{"compound": "AgFeP", "space_group": "P4/nmm", "system": "at 1.5 GPa", "method": "r2SCAN", "volume [Å³ per atom]": 13.7}
{"compound": "PbSnZnS3", "space_group": "I4mm", "method": "r2SCAN", "mass density [g cm⁻³]": 5.662, "mean distance to the closest neighbouring atom [Å]": 2.443, "unit-cell edge length a [Å]": 4.095, "c lattice constant [Å]": 17.05, "mean first-shell distance ⟨R⟩ for the S site [Å]": 2.679}
{"compound": "ordered La2PtPdAs1.5P0.5", "space_group": "C2", "system": "+1% (001) biaxial strain", "method": "r2SCAN", "remark": "doubtful", "energy relative to the unstrained structure [meV atom⁻¹]": 3.325}
{"compound": "orthorhombic lanthanum indate", "space_group": "Pnma", "system": "+2.4% (001) biaxial strain", "method": "r2SCAN", "computed band-gap energy [eV]": 3.27}
{"compound": "ordered Hg0.5Zn0.5S0.5Se0.5", "space_group": "P63mc", "method": "PBEsol", "Hill shear modulus [GPa]": 20.91, "Young's modulus E in the Hill approximation [GPa]": 56.41, "second-order elastic constant C11 [GPa]": 89.27, "second-order elastic constant C12 [GPa]": 50.80, "second-order elastic constant C13 [GPa]": 42.87}
{"compound": "La2FeCoO6", "space_group": "R-3", "system": "-2.25% uniaxial strain along [0001], other dimensions held", "method": "r2SCAN", "mean distance to the closest neighbouring atom [Å]": 2.021, "shortest La–neighbor distance in the first coordination shell [Å]": 2.434, "longest La–neighbour distance in the first coordination sphere [Å]": 2.708}
{"compound": "Li2ZnGeS4", "space_group": "Ama2", "method": "SevenNet-l3i5+D3(BJ) (machine-learned potential)", "bulk elastic modulus [GPa]": 51}
{"compound": "C6H12N2PdS4", "space_group": "P-1", "system": "4.5 GPa", "method": "rVV10", "remark": "doubtful", "average electron effective mass [m₀]": 4.75}
{"compound": "TmCo2InSn", "space_group": "P4/nmm", "method": "PBE", "heat of formation [eV/atom]": -0.15}
{"compound": "silicon disulfide", "space_group": "P63/mmc", "method": "PET-MAD-S 1.6 (machine-learned potential)", "remark": "doubtful: it includes the strain energy of another functional's geometry", "ΔE relative to P6322 [meV atom⁻¹]": 341.4}
{"compound": "NiCu5Al4", "space_group": "P3m1", "method": "HISS", "magnetization M [Bohr magnetons per atom]": 0.12}
{"compound": "LaIrPd", "space_group": "Imma", "method": "r2SCAN", "computed band-gap energy [eV]": 0.00}
{"compound": "YPdAu4", "space_group": "R3m", "method": "WC", "remark": "doubtful: it includes the strain energy of another functional's geometry", "heat of formation [eV/atom]": -0.54}
{"compound": "La2VAlO6", "space_group": "P4/mmm", "method": "WC", "computed band-gap energy [eV]": 0.00}
{"compound": "YAP (yttrium orthoaluminate)", "system": "+2% (100) biaxial strain", "method": "LAK", "computed smallest valence-to-conduction band gap at the same k-point [eV]": 6.190}
{"compound": "Mg2MnN3", "space_group": "P-1", "system": "uniaxial strain ε = -1% along [001]", "method": "HSE06", "maximum atom-resolved spin moment [μB]": 1.701}
{"compound": "Cu2SnTe3", "space_group": "Cm", "system": "Imm2 order", "method": "r2SCAN", "volume [Å³ per atom]": 28.7}
{"compound": "GaSCl", "space_group": "R3m", "method": "rev-vdW-DF2", "bulk elastic modulus [GPa]": 28}
{"compound": "Ca3YNP2", "space_group": "Immm", "method": "vdW-DF-cx", "computed band-gap energy [eV]": 0.53}
{"compound": "ordered SnS0.2Te0.8", "space_group": "Imm2", "method": "r2SCAN", "computed smallest valence-to-conduction band gap at the same k-point [eV]": 0.271}
{"compound": "BaCr2O5", "space_group": "Pmmn", "system": "+1.5% uniaxial strain along [001]", "method": "PBEsol", "magnetization M [Bohr magnetons per atom]": 0.00}
{"compound": "In3Al3S2Te4", "space_group": "Cm", "method": "r2SCAN+D3(BJ)", "mass density [g cm⁻³]": 4.444, "mean distance to the closest neighbouring atom [Å]": 2.574, "unit-cell edge length a [Å]": 18.80, "b [Å]": 3.985, "c lattice constant [Å]": 10.40, "cell angle beta (conventional cell) [°]": 106.4}
{"compound": "CuIn5", "space_group": "P4/mmm", "system": "-4.5% biaxial strain in the (100) plane", "method": "r2SCAN", "volume [Å³ per atom]": 22.6}
{"compound": "MgTaNi2", "space_group": "P4/mmm", "method": "r2SCAN", "volume [Å³ per atom]": 14.8}
{"compound": "Lu4ScIn5", "space_group": "P4/mmm", "method": "PBEsol", "electronic DOS in a window of about ±0.2 eV centered on the Fermi energy [states/eV per atom]": 0.800}
{"compound": "RaAs2O6", "space_group": "P-31m", "method": "TASK", "average electron effective mass [m₀]": 0.54}
{"compound": "copper niobate", "space_group": "P42/mnm", "method": "optB86b-vdW+U", "maximum atom-resolved spin moment [μB]": 0.686}
{"compound": "Ni7Zn3", "space_group": "C2/m", "method": "PBEsol", "volume [Å³ per atom]": 11.0}
{"compound": "tetragonal thallium monoselenide", "space_group": "I4/mcm", "method": "BLYP", "remark": "without LO-TO splitting", "ω_max(Γ) [cm^-1]": 170}
{"compound": "TiVSn2S8", "space_group": "P2/m", "system": "+2% (001) biaxial strain", "method": "rev-vdW-DF2", "computed band-gap energy [eV]": 0.00}
{"compound": "D019 WCo3", "system": "+2.4% (0001) biaxial strain, out-of-plane dimension fixed", "method": "EAM (force field)", "energy relative to the unstrained structure [meV atom⁻¹]": 19.24, "average in-plane stress (tensile positive) [GPa]": 9.908}
{"compound": "MnCoGe", "space_group": "P63/mmc", "system": "uniaxial strain ε = -1.5% along [11-20]", "experiment": "MnCoGe (hexagonal Ni2In-type, P63/mmc): ordered moment = 2.4 μB (for Mn, NMR)", "method": "HISS", "electronic DOS in a window of about ±0.2 eV centered on the Fermi energy [states/eV per atom]": 0.208, "spin polarization near the Fermi level [%]": -4.39, "maximum atom-resolved spin moment [μB]": 3.884}